DFT results

According to DFT-PBEsol, Ba2ZrTiO6 (space group P4/mmm) (+3% uniaxial strain along [110]) (remark: doubtful) has an average electron effective mass of 0.68 m₀.
At the DFT-PBE level, ordered Sn0.5Ge0.5 (space group P6_3mc) shows a mass density of 5.300 g/cm^3, a ⟨d_NN⟩ of 2.687 Å, an a of 4.387 Å, a c-axis length of 7.195 Å and a smallest separation between any tin atom and another atom of 2.687 Å.
At the DFT-r2SCAN level, SrCdVO4 (space group I4mm) (remark: doubtful: it includes the strain energy of another functional's geometry) shows a formation enthalpy of -2.4 eV atom⁻¹.
According to DFT-r2SCAN, Ca2NiWO6 (space group I4/m) has a formation enthalpy of -2.6 eV atom⁻¹.
According to PET-OMAD-S (machine-learned potential), Ga4PAs2Sb (space group Cm) has a Debye temperature derived from elastic moduli of 304.7 K.
At the rev-vdW-DF2 level, HfS2 (space group P-3m1) (with the lattice vectors of HfSe2) shows an average electron effective mass of 0.72 m₀.
At the PW91 level, Si2CGe (space group Pm) shows a DOS near E_F (about ±0.2 eV) of 0.061 states/eV per atom.
According to DFT (LDA), an ultrathin sheet of MoReS4 (+0.8% in-plane biaxial strain) has a work function Φ of 4.7 eV.
According to MACE-MPA-0 (machine-learned potential), NaLiTe2 (space group P63/mmc) (+0.75% biaxial strain in the (0001) plane) has a total energy per atom referenced to zero strain of 0.575 meV atom⁻¹ and an average of the two in-plane principal stresses (tension taken as positive) of 0.424 GPa.
At the SevenNet-l3i5 (machine-learned potential) level, ThTc2Si2 (space group I4/mmm) (-0.8% isotropic strain within the (001) plane) shows an atomic volume of 18 Å^3/atom.
According to PET-OMAD-S (machine-learned potential), wurtzite MgO (space group P63mc) (+2% biaxial strain in the (10-10) plane, other dimensions held) has a total energy per atom referenced to zero strain of 7.111 meV atom⁻¹ and an average of the two in-plane principal stresses (tension taken as positive) of 4.604 GPa.
At the DFT (LDA) level, an ultrathin sheet of FeZrPTe2 (remark: doubtful) shows a DOS near E_F (about ±0.2 eV) of 0.510 states/eV per atom.
At the PBE+D3(BJ) level, ordered MgS0.5Se0.5 (space group P3m1) (remark: without LO-TO splitting) shows a top zone-centre optical mode of 382 cm⁻¹.
At the DFT-PBE level, alpha-cristobalite SiO2 (space group P41212) (remark: without LO-TO splitting) shows a top zone-centre optical mode of 1173 cm⁻¹. Measurements on it find a highest zone-centre phonon of 1196 cm⁻¹ (powder, infrared spectroscopy).
According to DFT-PBEsol, NbZrSi2O8 (space group I-4m2) has an atomic volume of 11 Å^3/atom.
At the vdW-DF-cx level, ScAg2 (space group P6/mmm) (at a pressure of 3 GPa) (remark: without LO-TO splitting) shows a top zone-centre optical mode of 198 cm⁻¹.
According to PET-OMAD-S (machine-learned potential), ordered Hf0.25Zr0.75O2 (space group P-4m2) (+0.8% isotropic strain within the (001) plane) has an atomic volume of 11 Å^3/atom.
According to GLLB-SC, Ge2As2Te5 (space group P-3m1) (+3% [11-20] uniaxial strain) (remark: doubtful: the k-points may have missed a band edge, or a crossing of bands) has a m_h* (harmonic average over directions) of 0.062 m₀.
At the PBE0 level, GaAlN2 (space group P3m1) shows a calculated E_gap of 4.7 eV.
According to MS2, tetragonal BaFe2As2 (space group I4/mmm) (under biaxial strain of +3% in the (001) plane, other dimensions fixed) has a DOS near E_F (about ±0.2 eV) of 0.610 states/eV per atom, a total energy per atom referenced to zero strain of 20.78 meV atom⁻¹ and an average of the two in-plane principal stresses (tension taken as positive) of 5.515 GPa.
According to DFT-PBEsol, Al2BP3 (space group P3m1) (on the lattice of Ga2BP3) has an average electron effective mass of 0.34 m₀.
At the DFT-PBE level, Lu4FeIn6Ga6 (space group Im-3m) shows an atomic volume of 21 Å^3/atom.
According to DFT-PBEsol, Zr2N2S (space group P6_3/mmc) has a m_h* (harmonic average over directions) of 0.449 m₀.
At the DFT-r2SCAN level, TiTaO4 (space group Cmmm) shows an atomic volume of 11 Å^3/atom.
According to DFT-PBEsol, ordered Mg0.5Zn0.5O (space group P3m1) (remark: doubtful: it includes the strain energy of another functional's geometry) has a formation enthalpy of -2.0 eV atom⁻¹.
According to PET-OMat-S (machine-learned potential), MgTe3 (space group P-42_1m) has a C44 of 2.29 GPa and a ν_VRH of 0.288.
According to DFT-PBEsol, Li2Fe3TeO8 (space group P6_3mc) (under biaxial strain of +4.5% in the (0001) plane, other dimensions fixed) has a calculated E_gap of 0.0 eV.
At the DFT-PBE level, Lu3Fe2Si3 (space group Cmcm) shows a formation enthalpy of -0.7 eV atom⁻¹.
At the PET-OMat-S (machine-learned potential) level, VCoSi (space group P-62m) shows a C44 of 130.3 GPa, a ν_VRH of 0.282, an isotropic aggregate V_P of 7.187 km s⁻¹, a speed of sound (shear waves, polycrystal) of 3.963 km s⁻¹ and a Debye temperature derived from elastic moduli of 572.6 K.
At the EAM (force field) level, Fe7Co4Ni3 (space group P4mm) shows an arithmetic mean of the Voigt and Reuss shear moduli of 56.34 GPa, an E_VRH of 151.3 GPa, a C11 of 182.9 GPa, a C12 of 148.6 GPa, a C13 of 148.7 GPa and a C33 of 183.0 GPa.
According to PBE+D3(BJ), BiSbSeTe2 (space group R3m) (at a pressure of 1.5 GPa) (remark: without LO-TO splitting) has a top zone-centre optical mode of 174 cm⁻¹.
According to PBE+SOC, Au3In (space group Pm-3m) has a DOS near E_F (about ±0.2 eV) of 0.325 states/eV per atom and a ⟨v_F⟩ of 11.39 10⁵ m/s.